First-principles data

According to r²SCAN+D3(BJ), MgAlBF8 (Cm) has an average high-frequency dielectric constant of 1.783 and a direction-averaged n(0) of 1.335. At the PET-OMAD-S (machine-learned potential) level, Y2ScInN4 (R3m) (remark: without LO-TO splitting) shows a top zone-centre optical mode of 598 cm-1. At the rev-vdW-DF2 level, Zr₄FePd (P4/mmm) (remark: doubtful: it includes the strain energy of another functional's geometry) shows a formation enthalpy of -0.3 eV atom⁻¹. According to PET-OMat-S+D3(BJ) (machine-learned potential), inverse perovskite Ca₃SnO has a minimum optical phonon frequency ω_min at the Γ point (imaginary modes negative) of 118.4 cm-1. At the OFR2 level, La3SnO (Pm-3m) (-1.6% biaxial strain in the (001) plane) shows an electronic DOS in a window of about ±0.2 eV centered on the Fermi energy of 0.931 states/eV per atom, a strain-induced change in total energy of 6.956 meV atom⁻¹ and a mean biaxial stress (tension positive) of -2.745 GPa. At the BEEF-vdW level, Sb3Se2 (R-3m) shows an electronic DOS in a window of about ±0.2 eV centered on the Fermi energy of 0.641 states/eV per atom. At the PBEsol+SOC level, LiNiBr₄ (I4̄) (remark: not the ground state; doubtful) shows an electron effective mass of 2.44 m₀. At the DFT (PBEsol) level, Zr₂B (R3̄m) shows a formation enthalpy of -0.5 eV atom⁻¹. According to r²SCAN+rVV10, CoCr2SnO6 (R3) has a magnetic moment of 0.3 Bohr magnetons per atom. According to DFT (r2SCAN), InB₅P₆ (R3) has a reciprocal of the direction-averaged inverse hole effective mass of 0.339 m₀. According to LAK, CaMg₂Al₂ (I4/mmm) has a calculated energy band gap of 0.0 eV. At the optB88-vdW level, Ca2Rh3Pd (R-3m) shows an electronic DOS in a window of about ±0.2 eV centered on the Fermi energy of 0.879 states/eV per atom. At the optPBE-vdW level, ZrNbP2 (R3m) shows a mean atomic volume of 18 Å³ per atom. According to r²SCAN+SOC, NiSi₂ (Cmce) has a mean atomic volume of 13 Å³ per atom. In experiments on NiSi2 (Fm-3m), the volume is 13.17 Å³/atom (diffraction). According to DFT (PBEsol), FeCo₂Ga (Fm3̄m) (+0.75% uniaxial strain along [111]) has an electronic DOS in a window of about ±0.2 eV centered on the Fermi energy of 0.288 states/eV per atom, an average Fermi velocity of 5.893 10⁵ m/s, a DOS spin polarization near E_F of 51.93 %, a maximum atom-resolved spin moment of 2.767 μB, a strain-induced change in total energy of 0.695 meV atom⁻¹ and a σ (uniaxial, tension positive) of 2.623 GPa. At the PET-OMat-S (machine-learned potential) level, Hf₆CdAg₅ (Cmm2) (remark: without LO-TO splitting) shows a top zone-centre optical mode of 163 cm-1. According to DFT (r2SCAN), Al7P2As3Sb2 (R3m) has a minimum optical phonon frequency ω_min at the Γ point (imaginary modes negative) of 38.49 cm-1, an average κ_L at 300 K of 31.21 W m-1 K-1, a 300 K lattice thermal conductivity (LTC) transverse to the c axis of 38.47 W m-1 K-1 and an isotropic average of the lattice thermal conductivity tensor at 300 K in the absence of isotopic disorder of 31.52 W m-1 K-1. At the MEAM (force field) level, L12 TiAl3 (Pm-3m) (+1% uniaxial strain along [110], other dimensions held) shows a strain-induced change in total energy of 1.017 meV atom⁻¹ and a σ (uniaxial, tension positive) of 1.953 GPa. According to DFT (LDA), RhInBr₆ (C2) has a mean atomic volume of 27 Å³ per atom. At the HISS level, ScZr₃N₄ (Pm3̄m) shows a mean atomic volume of 12 Å³ per atom. At the LDA (VWN) level, PtHgS₂ (P3m1) shows a calculated energy band gap of 0.7 eV. At the DFT (PBEsol) level, LiAgSe (F-43m) shows a mean atomic volume of 19 Å³ per atom. According to DFT (r2SCAN), Ta₂O₅ (Pmmn) (-3% uniaxial strain along [010]) has a calculated energy band gap of 3.0 eV. Measurements on unstrained Ta2O5 (phase not stated) find a band gap of 3.9 eV. According to AM05, FeCo₄Pd (P3m1) (remark: doubtful: it includes the strain energy of another functional's geometry) has a formation enthalpy of 0.1 eV atom⁻¹. According to DFT (PBEsol), Ag3As11 (Cm) has a Hill shear modulus of 21.00 GPa, an isotropic Young's modulus in the Voigt–Reuss–Hill (VRH) scheme of 54.61 GPa, a ν_VRH of 0.300, a polycrystalline longitudinal elastic wave velocity v_l of 3.610 km/s and a transverse sound velocity v_t of the polycrystalline aggregate of 1.929 km/s. According to DFT (r2SCAN), Hf₅Mo (Cmmm) has a mean atomic volume of 21 Å³ per atom. According to SOGGA, Al₇In (Fm3̄m) has a mean atomic volume of 17 Å³ per atom. According to DFT (PBEsol), ZnTiN₂ (I4̄2d) (+2.25% shear strain between [001] and [100]) (remark: without LO-TO splitting) has a top zone-centre optical mode of 758 cm-1. According to DFT (PBEsol), BaAg₂HfSeS₃ (P1) has a mass per unit volume of 5.942 g/cc, an avg. NN distance r_NN of 2.521 Å, a unit cell dimension a of 6.374 Å, a lattice parameter b of 6.409 Å, a unit-cell edge length c of 6.421 Å and a mean nearest-neighbour (NN) distance of selenium for a coordination number of 2 of 2.522 Å. At the DD-r²SCANH level, Ga3BP4 (R3m) (+2% uniaxial strain along [0001]) shows a calculated energy band gap of 1.6 eV. According to hybrid DFT (HSE06), RbAsCl₃F (P1) has a minimum optical phonon frequency ω_min at the Γ point (imaginary modes negative) of 39.10 cm-1. At the DFT (LDA) level, ZrAl₂Si₂ (P3̄m1) shows an electronic DOS in a window of about ±0.2 eV centered on the Fermi energy of 0.250 states/eV per atom.